{"formula": "α-germanium nitride", "case": "uniaxial ε_[0001] = +3.6%, ε_⊥ = 0", "xc": "PBEsol", "calculated smallest direct gap [eV]": 2.043}
{"formula": "YAlO3", "sg": "R-3c", "case": "+0.5% biaxial strain in the (0001) plane", "xc": "r2SCAN", "calculated smallest direct gap [eV]": 5.731}
{"formula": "SbInSeTe2", "case": "sheet", "xc": "HSEsol", "calculated smallest direct gap [eV]": 1.131}
{"formula": "Na₂NbO₆Ta", "sg": "R3", "case": "uniaxially strained by +1.5% along [0001]", "xc": "LDA", "calculated smallest direct gap [eV]": 2.705}
{"formula": "rocksalt sodium fluoride", "case": "under 4 GPa", "xc": "PBEsol", "calculated smallest direct gap [eV]": 6.486, "experimental value": "NaF (Fm-3m) at ambient pressure: band gap 11.0 eV"}
{"formula": "lanthanum lutetium oxide", "sg": "P3m1", "xc": "HSE06", "calculated smallest direct gap [eV]": 6.098, "experimental value": "LaLuO3 (Pnma): optical gap 5.6 eV (at an unstated temperature, on a single crystal)"}
{"formula": "cubic cesium germanium iodide", "sg": "Pm3̄m", "xc": "LDA", "remark": "doubtful: differences from other cells or methods may come from unequal k-meshes, smearings or other settings", "calculated smallest direct gap [eV]": 0.555, "experimental value": "CsGeI3 (R3m): band gap 1.6 eV"}
{"formula": "AsGa₃P₂", "sg": "Cm", "xc": "r2SCAN+D3(BJ)", "calculated smallest direct gap [eV]": 1.499}